compound, symmetry, case, theory, remark, result, measured
Ba₂MnPtN, #123, at 4 GPa, r2SCAN+rVV10, "doubtful: differences from other cells or methods may come from unequal k-meshes, smearings or other settings", largest spin moment on one atom 3.269 μB, -
MgNi₂, #62, on the lattice of MgPd2, r2SCAN meta-GGA, -, calculated band gap 0.00 eV, -
C₂₂H₁₄N₂, #14, at 1 GPa, r2SCAN+D3(BJ), doubtful: two programs disagree under rVV10, lattice constant b 5.096 Å; change in volume -5.531 %, -
Sb2WO6, C2/m, -, PET-OMat-S (machine-learned potential), without LO-TO splitting, highest zone-center phonon frequency 883 cm-1, "Sb2WO6 (P-1): highest zone-centre phonon 884 cm⁻¹ (nanostructure, 295 K, Raman)"
ZrHgS₂, #166, -, PET-OMAD-S (machine-learned potential), -, lowest optical phonon at the zone centre (negative if imaginary) 19.57 cm⁻¹, -
CuFeO₂ (cuprous ferrite), #194, spins up-down-up-down, PBEsol+SOC, -, net magnetic moment 0.00 μB/atom, "CuFeO2 (delafossite, rhombohedral, R-3m): saturation moment per atom 1.25 μB (powder, in a saturating field, 8 K, pulsed-field magnetization)"
AlGa₃Te₃Se, #8, -, rev-vdW-DF2, doubtful: it relaxed to a cell whose proportions differ from the given one's by over 8%, volume 29.3 Å³/atom, -
CaSc₂FeO₆, #148, -, HSE06 hybrid DFT, -, volume 11.7 Å³/atom, -
Mg₂AgF₅, #63, -, optB88-vdW, doubtful: it includes the strain energy of another functional's geometry, formation energy -3.10 eV/atom, -
Sn₃GeSi₁₀, #160, -, PET-MAD-S 1.6 (machine-learned potential), -, lowest optical phonon at the zone centre (negative if imaginary) 33.72 cm⁻¹, -
2H-LiTaS₂, -, -0.5% uniaxial strain along [1-100], r2SCAN meta-GGA, -, "hole mass (harmonic mean over directions) 0.563 m_e; energy relative to the unstrained cell 0.275 meV/atom; uniaxial stress, positive in tension -1.034 GPa", -
In6GaP2Sb5, R3m, at 3 GPa, DFT (PBEsol), -, volume 29.4 Å³/atom, -
Ba₂GeTe₃, #164, -, rVV10, -, calculated band gap 1.16 eV, -
Ag₂Bi₂ZrO₄Se₂, #139, -0.75% biaxial strain in the (001) plane, DFT (PBEsol), -, calculated smallest direct gap 1.128 eV, -
C₄H₄I₂HgN₂, #15, -, r2SCAN+D3(BJ), doubtful, mean electron effective mass 0.68 m_e, -
PbS (lead sulfide), #63, at 2 GPa, DFT-LDA, -, volume 23.3 Å³/atom, "PbS (Fm-3m) at ambient pressure: volume 26.06 Å³/atom (250 K, diffraction)"
ZnRhCo₂C, #123, -, DFT (PBEsol), -, density of states within about 0.2 eV of the Fermi level 0.731 states/eV per atom; spin polarisation near the Fermi level -58.49 %; largest spin moment on one atom 0.507 μB; magnetocrystalline anisotropy (positive for an easy axis) -0.029 meV/atom; magnetocrystalline anisotropy per volume (positive for an easy axis) -0.425 MJ/m³; orbital moment of the most magnetic element 0.001 μB, -
MnCu₂TeO₆, #146, -, MACE-MPA-0 (machine-learned potential), -, elastic constant C44 12.62 GPa; Poisson's ratio (Hill average) 0.437; longitudinal speed of sound in a polycrystal 5.396 km/s; transverse speed of sound in a polycrystal 1.807 km/s; elastic Debye temperature 272.2 K, -
CdLaAu₂Zn₂, #164, +1.5% uniaxial strain along [11-20], DFT (PBEsol), -, "density of states within about 0.2 eV of the Fermi level 0.542 states/eV per atom; energy relative to the unstrained cell 1.559 meV/atom; uniaxial stress, positive in tension 1.482 GPa", -
VSnSe₃Te, #8, -, rev-vdW-DF2, -, volume 25.1 Å³/atom, -
Pd8Cd, I4/mmm, -, MACE-MPA-0 (machine-learned potential), -, lowest optical phonon at the zone centre (negative if imaginary) 99.77 cm⁻¹, -
Rb5RhSO2, P4/mmm, -, HSE06 hybrid DFT, -, net magnetic moment 0.22 μB/atom, -
C₂H₆N₁₀S₂, #2, "+1% biaxial strain in the (001) plane, other dimensions held", HSE06+D3, -, calculated band gap 3.45 eV, -
Ca₂FeCuO₄, #65, -, r2SCAN meta-GGA, -, density 4.563 g/cm³; mean distance to the nearest neighbour 2.048 Å; lattice constant a 6.359 Å; lattice constant b 7.817 Å; lattice constant c 3.859 Å; mean distance from the Fe site to its 4 nearest neighbours 1.896 Å, -
PbSn₂Mg₂Te₅, #107, +3% uniaxial strain along [110], r2SCAN meta-GGA, -, volume 31.5 Å³/atom, -
TaNb₂WTe₈, #187, -, r2SCAN+rVV10, -, volume 27.1 Å³/atom, -
Ru₂Ni, #62, on the lattice of Co2Ni, r2SCAN meta-GGA, -, mean distance to the nearest neighbour 2.435 Å; mean distance from the Ru site to its 12 nearest neighbours 2.470 Å, -
HfTa₃V₄, #65, on the lattice of HfTa3Nb4, r2SCAN meta-GGA, -, density of states within about 0.2 eV of the Fermi level 1.795 states/eV per atom, -
In₅SnSb₂AsTe, #1, -, BEEF-vdW, -, formation energy -0.14 eV/atom, -
Ta₂FeCu, #123, -, r2SCAN meta-GGA, -, net magnetic moment 0.27 μB/atom, -
In₄Al₂P₅As, #156, +1.6% biaxial strain in the (0001) plane, DFT (PBEsol), -, "hole mass (harmonic mean over directions) 0.192 m_e; energy relative to the unstrained cell 5.526 meV/atom; mean in-plane stress, positive in tension 2.251 GPa", -
Be2CuScTe4, I-42m, -, r2SCAN meta-GGA, -, hole mass (harmonic mean over directions) 0.740 m_e; shear modulus (Hill average) 19.33 GPa; Young's modulus (Hill average) 51.74 GPa; elastic constant C11 68.27 GPa; elastic constant C12 40.21 GPa, -